1. gamma-TaNO, biaxial ε∥ = -0.8%, (100) plane: DFT (PBEsol) volume per atom 13.3 Å³/atom [expt.: unstrained TaNO (C2/m): volume = 13.51 Å³/atom (diffraction)]
2. VTiO4 (Pmn2_1): TM electronic DOS in a window of about ±0.4 eV centered on the Fermi energy 0.265 states/eV per atom, spin polarization ratio near the Fermi energy 98.79 %, maximum local spin moment 1.031 μ_B
3. Ir2NpSi2 (P4/nmm), uniaxial [001] strain of +0.75%: DFT (PBEsol) (remark: not the ground state) electronic DOS in a window of about ±0.2 eV centered on the Fermi energy 1.870 states/eV per atom, spin polarization ratio near the Fermi energy 74.46 %, maximum local spin moment 3.307 μ_B, energy relative to the unstrained structure 0.623 meV/atom, uniaxial stress (+ tensile, − compressive) 1.524 GPa
4. Cr2Ir3Pt3 (Fmmm): PET-OMat-S (machine-learned potential) lowest zone-center optical phonon frequency (negative if imaginary) 67.10 cm^-1
5. Al2TeO6 (P-31m), biaxial ε∥ = -3%, (11-20) plane: HSE06 hybrid DFT calculated Eg (direct) 4.204 eV, harmonic mean of the directional hole effective masses 0.984 m₀, energy relative to the unstrained structure 29.64 meV/atom, average in-plane stress (tensile positive) -17.68 GPa
6. AlAu2Mg (Fm-3m): r2SCAN meta-GGA volume per atom 16.6 Å³/atom
7. Zr4N (Pm-3m): r2SCAN meta-GGA volume per atom 19.0 Å³/atom
8. NiY6Ge2 (P-62m), biaxial ε∥ = +1%, (10-10) plane: r2SCAN meta-GGA lattice parameter c 4.272 angstrom, D_calc 5.373 g/cm3, mean nearest-neighbor separation 3.006 angstrom, d_min(Y–first shell) 2.922 angstrom, distance from Y to its farthest first-shell neighbor 3.520 angstrom, strain along the (10-10) plane normal -1.155 %
9. MgPt4Ag (F-43m): DFT (PBEsol) (remark: doubtful) electronic DOS in a window of about ±0.2 eV centered on the Fermi energy 0.482 states/eV per atom
10. In2AgMnTe4 (I-42m): DFT-LDA (remark: doubtful: it includes the strain energy of another functional's geometry) E_form -0.04 eV/atom
11. Zn6S3Se2Te (R3m): Stillinger-Weber (force field) GH 34.67 GPa, aggregate Young's modulus Y (VRH) 92.37 GPa, c11 155.4 GPa, c12 77.06 GPa, c13 60.44 GPa, c33 127.6 GPa
12. GaIn5N2As4 (Cm): PET-OMAD-S (machine-learned potential) (remark: without LO-TO splitting) highest phonon wavenumber at q = 0 (without LO–TO splitting) 485 cm^-1
13. Sr2CdO3 (C2/c): r2SCAN meta-GGA energy relative to the Immm ordering 0.982 meV/atom
14. WV2CrN4 (P-6m2), uniaxial [0001] strain of +1.5%: DFT (PBEsol) electronic DOS in a window of about ±0.2 eV centered on the Fermi energy 0.541 states/eV per atom, energy relative to the unstrained structure 4.671 meV/atom, uniaxial stress (+ tensile, − compressive) 11.78 GPa
15. MnFe2Pt2Ni5 (P4/mmm), -1% uniaxial strain along [100]: CHGNet 0.3.0 (machine-learned potential) volume per atom 12.2 Å³/atom
16. Ag3PdLa4 (Pmm2), biaxial ε∥ = +0.75%, (001) plane: HSE06 hybrid DFT calculated bandgap 0.00 eV
17. Be2GeSiAs4 (Fmm2): HSE06 hybrid DFT energy relative to the I-4 ordering 3.771 meV/atom
18. Mn2SeTe (P3m1), in the unit cell of Cd2SeTe: r2SCAN+rVV10 total magnetic moment per atom 2.50 μB per atom
19. PdAs2O6 (P-31m), biaxial ε∥ = -1%, (10-10) plane: LAK calculated bandgap 0.00 eV
20. AlPd6Ta (P4/mmm), uniaxial strain ∥ [001]: +2%, transverse dimensions constant: DFT (PBEsol) electronic DOS in a window of about ±0.2 eV centered on the Fermi energy 0.119 states/eV per atom, energy relative to the unstrained structure 5.327 meV/atom, uniaxial stress (+ tensile, − compressive) 5.795 GPa
21. RhNaSe2 (R-3m): DFT (PBEsol) E_form -0.68 eV/atom
22. WGe2 (I4/mmm), +2.4% biaxial strain in the (001) plane: MS0 electronic DOS in a window of about ±0.2 eV centered on the Fermi energy 0.225 states/eV per atom, average Fermi velocity 4.250 10⁵ m/s, energy relative to the unstrained structure 30.25 meV/atom, average in-plane stress (tensile positive) 11.24 GPa
23. Sn4Cu2Co (C2/m): r2SCAN meta-GGA electronic DOS in a window of about ±0.2 eV centered on the Fermi energy 0.328 states/eV per atom, GH 49.20 GPa, aggregate Young's modulus Y (VRH) 125.8 GPa, polycrystalline Poisson's ratio ν (Hill average) 0.279, polycrystalline P-wave velocity 4.368 km/s, transverse elastic wave velocity in the polycrystal 2.420 km/s
24. Fe4MoV5 (P4/mmm): PET-OMat-S (machine-learned potential) E_form -0.11 eV/atom
25. CrCoPt6 (P4mm): DFT (PBEsol) bulk modulus K 261 GPa
26. Hg3Zn2S5 (I-4m2), +1% uniaxial strain along [001]: HSE06 hybrid DFT volume per atom 23.5 Å³/atom
27. Ga5Mn2 (P4/mbm), biaxially strained by +3.6% in the (110) plane, cell otherwise fixed: DFT (PBEsol) total magnetic moment per atom 0.64 μB per atom [expt.: unstrained Ga5Mn2 (P4/mbm): saturation moment per atom = 0.3871 μB (magnetisation measurement)]
28. PdIrSrO6 (P312): PET-OMat-S (machine-learned potential) bulk modulus K 89 GPa
29. NiRhPdGa (F-43m): PBEsol+SOC total magnetic moment per atom 0.19 μB per atom
30. Nb3Bi4LiO14 (C2/c), +1.5% shear, axes [001] and [010]: HSE06 hybrid DFT calculated bandgap 4.09 eV [expt.: unstrained Nb3Bi4LiO14 (C2/c): band gap = 3.0 eV]
31. ZrSeS (P-4m2): PET-MAD-S 1.6 (machine-learned potential) volume per atom 25.2 Å³/atom
32. PbNb4C2 (R-3m), in the unit cell of Nb4GaC2: r2SCAN meta-GGA mean nearest-neighbor separation 2.272 angstrom, avg. NN distance at the Pb site (12 neighbors) 3.050 angstrom